PET-OMat-S (machine-learned potential) run on Zn2SeS (space group P3m1, no. 156), neutral vacancy on the S sublattice (site 2 of 2), 32-atom cell, from the pure elements finished: formation enthalpy = 3.5 eV
PBE run on NbWMo2 (space group Cmm2, no. 35), neutral vacancy on the W sublattice, 36-atom cell finished: density of states within about 0.4 eV of the Fermi energy = 0.655 states/eV per atom
rVV10 run on PdSe2 (space group Pa-3) finished: density of states within about 0.4 eV of the Fermi energy = 0.580 states/eV per atom
PET-OMat-S (machine-learned potential) run on YTiGe (space group P4/nmm, no. 129), (100) face, 8.0 Å film finished: surface energy σ = 1.4 J m-2
PBE+D3(BJ) run on ScGaS3 (space group P3m1, no. 156), ultrathin sheet, 1 layer (remark: doubtful) finished: VBM depth below vacuum = 7.0 eV
r2SCAN run on osbornite (titanium mononitride), (110) face, 17.8 Å film finished: calculated energy band gap = 0.0 eV; vs measured: bulk TiN (rock-salt (B1), Fm-3m): band gap 0 eV (a metal, no gap)
revPBE run on Mg6SeTe5 (space group P-3m1, no. 164), (10-10) face, 3.6 Å film finished: calculated energy band gap = 0.6 eV
RPBE run on BaSiN2 (space group Cmce, no. 64), (001) face, 11.3 Å film finished: VBM depth below vacuum = 3.1 eV
HSE06 run on YScAl2N4 (space group Pmm2) finished: calculated energy band gap = 1.8 eV
r2SCAN run on InN (space group F-43m), (110) surface, 7.1 Å film finished: conduction band minimum below the vacuum level = 4.6 eV; vs measured: InN (P63mc): electron affinity 5.8 eV (approximate)
mBJ run on HfSnO4 (space group C2/m, no. 12) finished: calculated energy band gap = 5.0 eV
LDA run on HfZrS2Se2 (space group C2/m, no. 12), ultrathin sheet, 2 layers finished: VBM depth below vacuum = 5.9 eV
HSE06@PBE run on YBiTe3 (space group R3m), sheet, 2 layers (remark: doubtful) finished: conduction band minimum below the vacuum level = 5.5 eV
PBEsol run on ScInN2 (space group P3m1, no. 156), neutral vacancy on the Sc sublattice, under -2% of biaxial strain in the (0001) plane, 36-atom cell finished: largest local spin magnetic moment μ_spin = 0.547 μ_B
MACE-MPA-0 (machine-learned potential) run on InGaSc2O6 (space group R3, no. 146) finished: formation energy per atom = -2.7 eV per atom
r2SCAN run on RbO (space group Immm, no. 71) finished: volume = 22 Å³/atom
PBEsol run on VSiC2 (space group R3m, no. 160), (11-20) face, 6.2 Å film (remark: doubtful) finished: density of states within about 0.2 eV of the Fermi energy = 0.331 states/eV per atom
r2SCAN run on L10 NiCu (space group P4/mmm), (110) surface, 10.3 Å film finished: surface energy σ = 2.2 J m-2
PBE run on sphalerite zinc telluride, (110) face, 8.7 Å film finished: VBM depth below vacuum = 5.2 eV; vs measured: ionisation energy 5.76 eV ((110) face)
PBE run on AuCuSn2 (space group R3, no. 146), neutral vacancy on the Cu sublattice (site 2 of 3), 24-atom cell finished: mean radial displacement of the defect's first coordination shell (positive outward) = -0.045 Å, largest displacement of a host atom = 0.096 Å
PBEsol run on hcp ruthenium metal, (10-10) face, 18.6 Å film finished: mean distance to the closest neighbouring atom = 2.616 Å, vertical distance between the film's topmost and bottommost nuclei = 16.87 Å, shortest interatomic distance d_min = 2.587 Å
PBE run on zinc blende magnesium telluride, (110) face, 11.5 Å film finished: mean distance to the closest neighbouring atom = 2.771 Å, vertical distance between the film's topmost and bottommost nuclei = 9.549 Å, shortest interatomic distance d_min = 2.740 Å
r2SCAN run on germanium monotelluride (GeTe), Ga-for-Ge substitution in a sheet, 12.5% Ga (remark: doubtful) finished: WF = 4.2 eV
LDA run on Zn3SiGe2N6 (space group C2/m, no. 12), neutral vacancy on the Zn sublattice (site 1 of 2), 36-atom cell, from the pure elements (remark: doubtful: it includes the strain energy of another functional's geometry) finished: formation enthalpy = 2.2 eV